First-principles data

| formula | symmetry | functional | average volume per atom [Å3/atom] | observed |
|---|---|---|---|---|
| Heusler InAg2Li | Fm-3m, no. 225 | r2SCAN meta-GGA | 17.7 | volume 17.72 Å³/atom (diffraction) |
| GeSc2Sb2Te7 | P3m1, no. 156 | rev-vdW-DF2 | 30.3 | - |